{"compound": "Cd5CuZnSTe6", "space_group": "P1", "system": "close pair", "method": "PET-MAD-S 1.6 (machine-learned potential)", "remark": "doubtful: a label or description may not fit the structure that was computed", "interaction energy of the pair (negative for attraction) [eV]": 0.169}
{"compound": "langasite-type Ba3Fe3Si2NbO14", "method": "HISS", "remark": "not the ground state", "calculated widest gap near the Fermi level [eV]": 4.531, "calculated gap between filled and empty levels [eV]": 4.531, "largest spin moment on one atom [μB]": 4.064, "experiment": "ordered moment = 4.04 μB (for Fe, at 1.5 K, by neutron diffraction, on a powder)"}
{"compound": "ZrIrCo4", "space_group": "F-43m", "system": "neutral antisite cobalt on the iridium sublattice, 24-atom simulation cell", "method": "WC", "density of states within about 0.4 eV of the Fermi level [states/eV per atom]": 1.348, "spin polarisation near the Fermi level [%]": -60.35, "net spin moment of the cell [μB]": 25.05, "largest spin moment on one atom [μB]": 1.726}
{"compound": "Hf4Si3Ge", "space_group": "Pm-3m", "method": "r2SCAN meta-GGA", "density of states within about 0.4 eV of the Fermi level [states/eV per atom]": 0.238, "energy of mixing from HfSi and HfGe in the Fm-3m structure [meV/atom]": 1.254}
{"compound": "RbKMnF6", "space_group": "F-43m", "method": "r2SCAN meta-GGA", "largest spin moment on one atom [μB]": 2.573}
{"compound": "Sc3CuZn3Si2", "space_group": "P31m", "system": "In substituting for Si, 1 in 6", "method": "r2SCAN+rVV10+SOC", "density of states within about 0.4 eV of the Fermi level [states/eV per atom]": 0.303}
{"compound": "Pb2SnS3 (100) surface", "space_group": "Pmmn", "system": "12.4 Å thin film", "method": "PET-MAD-S 1.6 (machine-learned potential)", "surface energy [J/m2]": 0.24}
{"compound": "CoC4N2H4Cl2", "space_group": "Cmmm", "system": "2D form, 3-layer slab", "method": "HSE06 hybrid DFT", "electron affinity [eV]": 3.71}